First-principles data

Q: What does r2SCAN give for NiAsTe (P2₁/c, #14)?
A: The CIELAB lightness is 79, the a* is 0.00, the CIELAB b* (+ yellow, − blue) is -1 and the metric chroma C*ab is 1.

Task: estimate the r2SCAN result for Y4Pd3Sn (Pmm2).
Answer: imaginary part of the interband dielectric function at 3 eV 8.7 and imaginary part of the interband dielectric function at 5 eV 6.5

Q: What does r2SCAN give for ZrP2 (P4/nmm)?
A: The volume per atom is 16.9 Å³ per atom.
Experiment gives ZrP2 (Pnma) a volume of 16.69 Å³/atom (diffraction).

Task: estimate the r2SCAN result for Ga₂Bi₂Rb₂O₇ (P3̄m1, #164).
Answer: distance to the convex hull 1 meV atom⁻¹, E_coh per atom 4.17 eV atom⁻¹, calculated density 5.48 g/cm³ and E_form (SOC) -1.681 eV atom⁻¹

Task: estimate the r2SCAN+rVV10 result for Bi₂Rb₅Cs (P3m1, #156).
Answer: formation energy per atom -0.48 eV atom⁻¹

Q: What does r2SCAN+rVV10 give for In6SnBi2 (Amm2)?
A: The hyperbolic bandwidth is 0.00 eV and the average imaginary part of the interband relative permittivity (800–2500 nm) is 81.

Task: estimate the r2SCAN+U+rVV10 result for MnTlNaI₆ (P312, #149).
Answer: shortest Mn–I bond length 2.90 Å, shortest Tl–I bond length 3.05 Å and shortest Na–I bond length 3.07 Å

Task: estimate the r2SCAN+rVV10 result for BeLuRbSe₃ (Cmcm, #63).
Answer: me* (DOS) 0.64 m_e, 300 K effective density of conduction-band states NC 1.3e+19 cm^-3, energy distance from the lowest conduction band to the next 0.40 eV, effective mass of holes 0.59 m_e, effective hole mass for density of states calculations 1.1 m_e and effective density of states in the valence band at 300 K 3e+19 cm^-3

Task: estimate the r2SCAN result for Sr4MgPd (C2/c).
Answer: zz component of the Mg electric-field-gradient tensor in its principal axis system -0.54 ×10²¹ V/m², Mg quadrupolar asymmetry parameter ηQ 0.03, magnitude of CQ(Mg) 2.58 MHz, highest NQR transition frequency for Mg 0.775 MHz, zz component of the Pd electric-field-gradient tensor in its principal axis system 6.34 ×10²¹ V/m² and Pd quadrupolar asymmetry parameter ηQ 0.74

Task: estimate the r2SCAN result for RbCmP₄O₁₂ (C2/c, #15).
Answer: Cm magnetic moment 6.53 Bohr magnetons

Task: estimate the r2SCAN result for Cr3Rh (Pm-3n).
Answer: modulus of elasticity in shear 82.0 GPa, elastic modulus 200 GPa, Poisson ratio (ν) 0.22, calculated density 8.04 g/cm³, B 120 GPa and universal anisotropy index A^U 0.34

Task: estimate the r2SCAN result for AuCoSc₂ (P4/mmm, #123).
Answer: partial DOS of Sc 3d states at EF per eV and Sc atom 0.52, partial DOS of Co 3d states at EF per eV and Co atom 0.16 and partial DOS of Au 5d states at EF per eV and Au atom 0.091

Q: What does r2SCAN give for A-site-ordered perovskite Ru₄Cu₃CaO₁₂?
A: The Curie point temperature is 313 K, the mean-field estimate of the ordering temperature is 475 K, the paramagnetic Curie–Weiss temperature is 146 K and the magnon energy bandwidth is 408 meV.

Q: What does r2SCAN+rVV10 give for BaIO₃F (P2₁/c, #14)?
A: The average Ba Bader charge is 1.70 e, the average I Bader charge is 2.68 e, the average O Bader charge is -1.18 e and the average F Bader charge is -0.84 e.

Q: What does r2SCAN+U give for UBa₂KO₅ (Immm, #71)?
A: The zz component of the K electric-field-gradient tensor in its principal axis system is 2.53 ×10²¹ V/m², the K quadrupolar asymmetry parameter ηQ is 0.01, the magnitude of CQ(K) is 3.68 MHz, the highest NQR transition frequency for K is 1.84 MHz, the zz component of the Ba electric-field-gradient tensor in its principal axis system is 10.6 ×10²¹ V/m² and the Ba quadrupolar asymmetry parameter ηQ is 0.85.

Q: What does r2SCAN give for In₅Mg₆Sr₃ (Immm, #71)?
A: The average Bader volume per Sr atom is 21.8 Å³, the average Bader volume per Mg atom is 10.8 Å³ and the average Bader volume per In atom is 50.5 Å³.